Simulation summary

Within r2SCAN, BaSrTi2O6 (BST 50/50) [Fm-3m, no. 225] is found to have a me* of 0.62 m0. BaAl2HfO6 [Imm2] was studied in PBE, where its theoretical energy band gap equals 3.96 eV. SiO2 [I41/amd] was studied in PBE, where its theoretical lowest direct bandgap equals 6.420 eV. In experiments on SiO2 (P42/mnm), the optical gap is 8.75 eV (single crystal, 290 K, optical absorption threshold). AgLaSTe [P21/c, no. 14] (-1.6% (010) biaxial strain) was studied in LDA, where its E_strain equals 4.550 meV/atom and its avg. in-plane stress (+ = tension) equals -1.953 GPa. FeCo9 [P-6m2] (at 1.5 GPa) was studied in PBE, where its theoretical energy band gap equals 0.00 eV. Within r2SCAN, LaSSbZn [P4/nmm, no. 129] is found to have a lattice parameter along the a axis of 4.630 angstrom, a c-axis lattice parameter of 9.558 angstrom, a D_calc of 5.804 g/cc, a mean nearest-neighbor separation of 2.791 angstrom, a minimum first-shell coordination distance d_min of S of 2.799 angstrom and a largest S–ligand distance in the first coordination shell of 2.799 angstrom. Li2CdSn [Fm-3m] was studied in PET-OMat-S (machine-learned potential) (remark: without LO-TO splitting), where its highest Γ-point phonon frequency equals 289 cm^-1. Within r2SCAN, pyrite ferrous disulfide (remark: doubtful) is found to have a directionally averaged hole effective mass (harmonic mean) of 2.151 m0. Li8SiO6 (octalithium silicate) [P63cm, no. 185] was studied in PBE0@PBE, where its theoretical energy band gap equals 7.11 eV. Within HSE06@PBE, Al3Ga3InP7 [Cm, no. 8] is found to have a theoretical lowest direct bandgap of 2.343 eV. AsGaInP [Pmm2, no. 25] (+0.5% (100) biaxial strain) was studied in PET-MAD-S 1.6+D3(BJ) (machine-learned potential), where its lowest optical-branch frequency at the BZ center (negative for an imaginary mode) equals 74.39 cm^-1. Within PBEsol, thortveitite-type indium digermanate (-1% axial strain in the [010] direction) (remark: without LO-TO splitting) is found to have a highest Γ-point phonon frequency of 978 cm^-1. Within LAK, A15 IrTi3 [Pm-3n, no. 223] is found to have a volume of 16.1 Å3/atom. Measurements on it find a volume of 15.71 Å³/atom (diffraction). AuGaScY [P-43m, no. 215] was studied in r2SCAN+rVV10, where its theoretical energy band gap equals 0.00 eV. Bi2Sb [C2/m, no. 12] (+1% axial strain in the [001] direction) was studied in PBEsol, where its largest Sb–ligand distance in the first coordination shell equals 3.356 angstrom and its average lateral strain equals -0.439 %. MoSb2 [Pnnm] was studied in PBE, where its average DOS within approximately ±0.4 eV of the Fermi level equals 0.851 states/eV per atom. Within r2SCAN, NiBe (nickel beryllide) [Pm-3m, no. 221] is found to have a D_calc of 6.476 g/cc, a mean nearest-neighbor separation of 2.242 angstrom, a lattice parameter along the a axis of 2.589 angstrom and an average nearest-neighbor distance at the 8-coordinate Be site of 2.242 angstrom. In the lab, NiBe (Pm-3m) shows a density of 6.25 g/cm³ (B2) and a = 2.62 Å (CsCl type, 298 K). Within PBEsol, In2N7Sc4Y [R3m, no. 160] (-1% (11-20) biaxial strain) is found to have a volume of 11.8 Å3/atom. cubic strontium difluoride (+1% (110) biaxial strain) was studied in PBE, where its E_strain equals 1.166 meV/atom and its avg. in-plane stress (+ = tension) equals 1.117 GPa. Within PBE, AsIn3P2 [I-4m2, no. 119] is found to have an elastic stiffness constant C44 of 37.52 GPa, a Poisson's ratio (Voigt–Reuss–Hill average) of 0.277, a Vickers hardness predicted by an empirical model of 4.318 GPa, a longitudinal wave velocity of the polycrystalline aggregate of 4.373 km s⁻¹, a transverse elastic wave velocity in the polycrystal of 2.428 km s⁻¹ and a Debye characteristic temperature from elastic data of 266.9 K. Within MACE-MPA-0 (machine-learned potential), LuO6Y3 [R3, no. 146] is found to have a volume of 14.6 Å3/atom. Within LDA, PbZrO3 [Amm2] (+1% biaxial strain in the (010) plane) is found to have a theoretical lowest direct bandgap of 2.832 eV. As2PbS4 [Pnma, no. 62] (-1.5% axial strain in the [001] direction) was studied in PBE, where its largest As–ligand distance in the first coordination shell equals 2.755 angstrom and its average lateral strain equals 0.395 %. cubic lanthanum aluminium oxide (+1.6% (001) biaxial strain) was studied in CHGNet 0.3.0 (machine-learned potential), where its lowest optical-branch frequency at the BZ center (negative for an imaginary mode) equals -25.62 cm^-1.